BaC$_2$ (space group C2/m) by rVV10 => theoretical E$_g$ (direct) 2.599 eV
GaBaBO$_4$ (space group Pnma), on the lattice of PbGaBO4 by DFT (PBEsol) => average electron effective mass 0.50 m_0
Ag3AsO4 (space group P-43n), -1% biaxial strain in the (001) plane by DFT (r2SCAN) => electronic DOS in a window of about ±0.4 eV centered on the Fermi energy 0.250 states/eV per atom, strain energy 0.955 meV per atom, average in-plane normal stress (+ tensile, − compressive) -0.923 GPa
R-phase FeBiO$_3$ by DFT (r2SCAN) (remark: doubtful) => average electron effective mass 4.26 m_0
Sn$_2$Pb$_2$Se$_3$Te (space group Amm2) by rVV10 => ΔH$_f$ -0.4 eV atom⁻¹
Mo$_3$WSe$_3$Te$_5$ (space group P3m1) by r2SCAN+rVV10 (remark: doubtful: the gap is so narrow that the bands may be inverted) => hole effective mass (harmonic mean over directions) 1.058 m_0
GaRhLi$_2$ (space group F$\bar{4}$3m), -1.2% biaxial strain in the (001) plane by hybrid DFT (HSE06) => electronic DOS in a window of about ±0.2 eV centered on the Fermi energy 0.265 states/eV per atom, Fermi velocity averaged over the Fermi surface 9.584 10⁵ m/s, strain energy -0.046 meV per atom, average in-plane normal stress (+ tensile, − compressive) -0.378 GPa
Tl4CdHgS4 (space group P2/m) by DFT (r2SCAN) => minimum optical phonon frequency ω$_{min}$ at the Γ point (imaginary modes negative) 12.08 cm-1, absorption edge at α = 10 μm⁻¹ 2.219 eV, reflectivity at 589 nm 31.70 %, refractive index n (λ = 589 nm) 3.531, imaginary part of the refractive index at 589 nm 0.388, refractive index n (λ = 193 nm) 1.207
CuMnSc$_2$Ge$_4$ (space group Amm2) by PBEsol+DMFT => theoretical energy band gap 0.0 eV
Hf5Fe (space group C2/m), +1% uniaxial strain along [001] by DFT (PBEsol) => electronic DOS in a window of about ±0.2 eV centered on the Fermi energy 1.070 states/eV per atom, strain energy 0.583 meV per atom, σ (uniaxial, tension positive) 1.044 GPa
MgNi2Al (space group P4/mmm) by SCAN => volume 13 Å³/atom
Hf3TiO8 (space group P-4m2) by SevenNet-l3i5 (machine-learned potential) => ΔH$_f$ -3.3 eV atom⁻¹
C$_5$H$_4$N$_2$O$_2$ (space group P2$_1$/m) by HSE06+D3(BJ) => theoretical E$_g$ (direct) 4.444 eV
InCoFeHf (space group F$\bar{4}$3m), on the lattice of TiFeCoIn by DFT (PBEsol) => minimum optical phonon frequency ω$_{min}$ at the Γ point (imaginary modes negative) 196.2 cm-1
Sn$_3$CuAgAu$_7$ (space group Imm2) by DFT (PBEsol) => electronic DOS in a window of about ±0.4 eV centered on the Fermi energy 0.310 states/eV per atom
dhcp Al (space group P6$_3$/mmc), +1.5% biaxial strain in the (0001) plane by DFT (PBEsol) => volume 17 Å³/atom [measured: unstrained Al (Fm-3m): volume = 16.60 Å³/atom (diffraction)]